Computed values

Formula, Space group, Case, Functional, Remark, Result, measured
ordered W0.125Mo0.875, P2/m, -, DFT-PBEsol, -, density of states N(E) averaged over approximately EF ± 0.2 eV 0.631 states/eV per atom, -
LaLi4Rb, P6/mmm, -3% [0001] uniaxial strain, r2SCAN+rVV10, -, density of states N(E) averaged over approximately EF ± 0.2 eV 0.815 states/eV per atom; E_strain 1.229 meV per atom; uniaxial tensile stress (negative in compression) -0.377 GPa, -
PtRh, R-3m, -, LAK, -, density of states N(E) averaged over approximately EF ± 0.2 eV 1.736 states/eV per atom; average vF 4.088 10⁵ m/s, -
ordered Hf0.5Ti0.5VSi2, Pm, -, DFT-PBE, -, density of states N(E) averaged over approximately EF ± 0.2 eV 0.630 states/eV per atom, -
cubic Laves phase LaAl2, Fd-3m, at 1.5 GPa, DFT (r2SCAN), -, density of states N(E) averaged over approximately EF ± 0.2 eV 0.556 states/eV per atom, -
NiCoSi2, P21, -, DFT (LDA), -, density of states N(E) averaged over approximately EF ± 0.2 eV 0.417 states/eV per atom, -
Pt, Fm-3m, -, SCAN, -, density of states N(E) averaged over approximately EF ± 0.2 eV 1.604 states/eV per atom; average vF 4.550 10⁵ m/s, -
Ge8SiC, Imm2, "+1.12% shear, axes [100] and [010]", DFT-PBE, -, density of states N(E) averaged over approximately EF ± 0.2 eV 0.106 states/eV per atom; E_strain 0.319 meV per atom; shear stress τ 0.434 GPa, -
FeCu, P-6m2, "ε_biax = -3% in the (10-10) plane, all other strains zero", DFT-PBEsol, -, density of states N(E) averaged over approximately EF ± 0.2 eV 0.785 states/eV per atom; average vF 3.869 10⁵ m/s; degree of spin polarisation around EF -29.68 %; largest on-site spin moment 2.101 μ_B; average in-plane stress (tensile positive) -13.59 GPa, "unstrained Fe0.5Cu0.5 (alloy, Fm-3m): ordered moment 2.35 μB (for Fe, low-temperature saturation magnetization)"
Pd3IrSi4, Pm, -, DFT-PBE, -, density of states N(E) averaged over approximately EF ± 0.2 eV 0.241 states/eV per atom, -
L12 SnPt3, -, -, revPBE, -, density of states N(E) averaged over approximately EF ± 0.2 eV 0.295 states/eV per atom; average vF 2.955 10⁵ m/s, -
SnTaS4, -, "free-standing 2D crystal, fixed TaSnSe4 cell", DFT-PBEsol, -, density of states N(E) averaged over approximately EF ± 0.2 eV 0.268 states/eV per atom, -
MoTiSi2, Pmm2, (001) in-plane biaxial strain of +0.75%, DFT (LDA), -, density of states N(E) averaged over approximately EF ± 0.2 eV 0.462 states/eV per atom; average vF 5.246 10⁵ m/s; E_strain 1.540 meV per atom; average in-plane stress (tensile positive) 2.529 GPa, -
C15 BiAu2, -, -, DFT-PBE, -, density of states N(E) averaged over approximately EF ± 0.2 eV 0.237 states/eV per atom, -
ordered Ta0.6Nb0.4Ru, P2/m, "+2.25% shear, axes [001] and [010]", DFT-PBE, -, density of states N(E) averaged over approximately EF ± 0.2 eV 0.610 states/eV per atom; E_strain 2.520 meV per atom; shear stress τ 2.244 GPa, -
Li2Ga2Se3Te, P3m1, -, PBE+D3, doubtful, density of states N(E) averaged over approximately EF ± 0.2 eV 0.212 states/eV per atom, -